Simulation summary

Compound & Symmetry & System & Functional & Result & expt. \\
\hline
ScIrNiGe2 & I-4m2 & on the lattice of ScCoNiGe2 & OFR2 & DOS near E$_{F}$ (about ±0.2 eV) 0.616 states/eV per atom & - \\
Cu$_{3}$SbS$_{4}$ & P$\bar{4}$3m & - & WC & DOS near E$_{F}$ (about ±0.2 eV) 0.233 states/eV per atom & - \\
La$_{2}$Ir$_{4}$GaSi$_{3}$ (lanthanum iridium gallium silicide) & P$\bar{4}$m2 & - & r²SCAN & ΔH$_{f}$ -1.04 eV per atom & - \\
intermetallic RbKNaBi & P6$_{3}$mc & - & DFT-LDA & elastic constant C$_{44}$ 7.36 GPa; Hill-averaged Poisson ratio 0.252; aggregate compressional wave velocity V$_{P}$ 2.637 km/s; shear sound speed (polycrystalline) 1.519 km/s; Debye temperature Θ$_{D}$ from the average sound velocity 149.4 K & - \\
β-PbO & Pbcm & -1.6% uniaxial strain along [001] & r2SCAN+D3(BJ) & calculated VBM–CBM gap 2.46 eV & unstrained PbO (Pbcm): band gap 2.7 eV (at an unstated temperature) \\
MgGaAlSe$_{2}$TeS & P1 & - & evGW@r2SCAN & calculated VBM–CBM gap 3.54 eV & - \\
Sr$_{2}$CoAl$_{2}$O$_{6}$ (strontium cobalt aluminum oxide) & C2/m & - & HSE & calculated VBM–CBM gap 3.07 eV & - \\
cubic calcium metasilicate perovskite & Pm$\bar{3}$m & - & HSE06+BSE & refractive index n at 589 nm with electron-hole interaction 1.946 & CaSiO3 (amorphous): refractive index 1.628 (at 589 nm, glass) \\